DFT results

Experiment gives GaAs (F-43m) a Knoop hardness of 750 kgf/mm² (50 g load), a longitudinal speed of sound of 5.24 km/s, a transverse speed of sound of 3.35 km/s (single crystal, 300 K, piezoelectrically active shear mode) and a Debye temperature of 345 K (calorimetric, low-temperature T^3 limit of the heat capacity). At the GFN1-xTB (tight binding) level, zinc-blende GaAs (space group F-43m) shows a Vickers hardness (empirical estimate) of 4.475 GPa, a longitudinal speed of sound in a polycrystal of 4.377 km/s, a transverse speed of sound in a polycrystal of 2.438 km/s and an elastic Debye temperature of 279.9 K.
Experiment gives Ge (Fd-3m) a microindentation hardness of 7.644 GPa, a longitudinal speed of sound of 5400 m/s, a transverse speed of sound of 3.26 km/s and a Debye temperature of 366 K (calorimetric, low-temperature limit). At the DFT-PBE level, germanium (Ge) shows a Vickers hardness (empirical estimate) of 6.646 GPa, a longitudinal speed of sound in a polycrystal of 4.849 km/s, a transverse speed of sound in a polycrystal of 2.964 km/s and an elastic Debye temperature of 337.4 K.
Experimentally, GaSb (F-43m) has a Knoop hardness of 450 kgf/mm² (25 g load, orientation-dependent), a longitudinal speed of sound of 4.3 km/s, a transverse speed of sound of 2.52 km/s and a Debye temperature of 265 K (bulk value). At the PET-OMat-S (machine-learned potential) level, gallium(III) antimonide (GaSb) shows a Vickers hardness (empirical estimate) of 4.540 GPa, a longitudinal speed of sound in a polycrystal of 4.023 km/s, a transverse speed of sound in a polycrystal of 2.383 km/s and an elastic Debye temperature of 252.8 K.